MgCd2Cl6 (space group C2/m, #12)
functional: rVV10
minimum optical phonon frequency ω_min at the Γ point (imaginary modes negative): 37.91 1/cm

HfTiP (space group P-62m), +0.5% uniaxial strain along [11-20]
functional: PBEsol+SOC
computed bandgap: 0.00 eV

C6Cl2N2S4 (space group P2_1/c, #14), under an applied pressure of 4 GPa
functional: DFT-LDA
remark: doubtful
hole conductivity effective mass (directional harmonic mean): 1.412 mₑ

CsMnFeCl6 (space group P312, #149)
functional: HSE06 hybrid DFT
remark: not the ground state
computed bandgap: 2.36 eV

C10H10FeN4O10 (space group P-1, #2), under an applied pressure of 1.5 GPa
functional: r2SCAN+rVV10
a: 4.651 angstrom
cell length b: 6.232 angstrom
unit cell dimension c: 11.96 angstrom
density ρ: 2.150 g/cm3
average nearest-neighbour interatomic distance: 1.174 angstrom
shortest N–X distance (X in the first shell): 1.030 angstrom
measured: C10H10FeN4O10 (P-1): a = 4.929, b = 6.426, c = 12.281 Å (single crystal, 298 K, single-crystal X-ray diffraction, on the paper's own axes)

Ti3Rh2NiGa2Al (space group Amm2, #38)
functional: SevenNet-0 (machine-learned potential)
Hill-averaged shear modulus GH: 29.34 GPa
E_VRH: 82.27 GPa
ν_VRH: 0.402
aggregate compressional wave velocity VP: 4.995 km s⁻¹
polycrystalline transverse sound velocity: 2.019 km s⁻¹
ΘD (elastic): 277.7 K

MoAg (space group Pmma)
functional: r2SCAN meta-GGA
a: 4.605 angstrom
cell length b: 2.688 angstrom
unit cell dimension c: 5.251 angstrom
density ρ: 10.41 g/cm3
average nearest-neighbour interatomic distance: 2.677 angstrom
shortest Mo nearest-neighbor distance: 2.667 angstrom

FeIr2Al4 (space group I4/mmm)
functional: WC
N(E) within ~0.4 eV of EF: 0.351 states/eV per atom

C6H5ClN2 (space group P-1, #2), under an applied pressure of 2 GPa
functional: PET-OMat-S+D3(BJ) (machine-learned potential)
average volume per atom: 10.2 A^3/atom
measured: C6H5ClN2 (P-1) at ambient pressure: volume = 12.61 Å³/atom (123 K, diffraction)

Cd2GeSe4 (space group I-42m, #121)
functional: HSE06 hybrid DFT
electron effective mass: 0.19 mₑ

Ni2PdAl (space group P4/mmm, #123), cell parameters taken from PdPt2Al
functional: DFT-LDA
N(E) within ~0.2 eV of EF: 1.367 states/eV per atom
Fermi velocity averaged over the Fermi surface: 2.013 10⁵ m/s
spin polarization near the Fermi level: -10.67 %
highest spin magnetic moment among all atomic sites: 0.088 μ_B

ordered MnIn0.5Al0.5 (space group P4/mmm, #123)
functional: GGA-PBEsol
density ρ: 7.258 g/cm3
average nearest-neighbour interatomic distance: 2.633 angstrom
a: 2.818 angstrom
unit cell dimension c: 7.252 angstrom
mean distance between the indium site and the 14 closest atoms: 2.936 angstrom